Computed values

We ran PBE+D3(BJ) on a sheet of 3R-WS2 (R3m) (2 layers) (remark: doubtful) and found that its IP is 5.19 eV. As measured, WS2 (R3m) has an ionisation energy of 5.74 eV (film, 1 layer).

We ran DFT-PBE on MgZn3O4 (#156) and found that its lattice parameter along the a axis is 3.288 Å, its unit-cell parameter c is 10.50 Å, its theoretical density is 4.802 g/cm3, its average nearest-neighbor distance ⟨dNN⟩ is 1.997 Å and its minimum nearest-neighbour distance is 1.984 Å.

We ran DFT-PBEsol on a neutral Ru-on-Pt antisite in Ru2Pt (Immm) (27-atom cell, Ru-rich) and found that its E_form is 0.26 eV.

We ran DFT-r2SCAN on Ag (Fm-3m) and found that its average vF is 14.52 10⁵ m/s.

We ran DFT-PBEsol on SrTaO3 (R-3m) and found that its average volume per atom is 13.0 Å^3/atom.

When a (110)-oriented film of tantalum metal (approximately 14 Å thick, with Ti on the outermost Ta sites) is calculated with DFT-PBEsol, the total magnetic moment per atom is 0.32 μ_B/atom.

We ran HSE06@PBE on W2MoS6 (Cm) and found that its calculated lowest direct band-gap energy E_dir is 2.085 eV.

We ran HSE06@PBE on Cd2ZnS2Se (#119) and found that its calculated lowest direct band-gap energy E_dir is 1.977 eV.